TaSb2 (C2/m): theory against experiment

Bulk modulus: calculated: r2SCAN+rVV10 113 GPa; r²SCAN 109 GPa; PET-OMAD-S (machine-learned potential) 108.3 GPa; GGA-PBEsol 113.7 GPa | lab: 131.2 GPa (monoclinic, third-order Birch-Murnaghan fit, high-pressure synchrotron XRD)
Band gap: calculated: GGA-PBEsol 0.00 eV; r²SCAN 0.00 eV; optB86b-vdW 0.00 eV; GGA-PBE 0.00 eV; LDA 0.00 eV; r2SCAN+rVV10 0.00 eV; WC 0.00 eV | lab: 0 eV (a metal, no gap)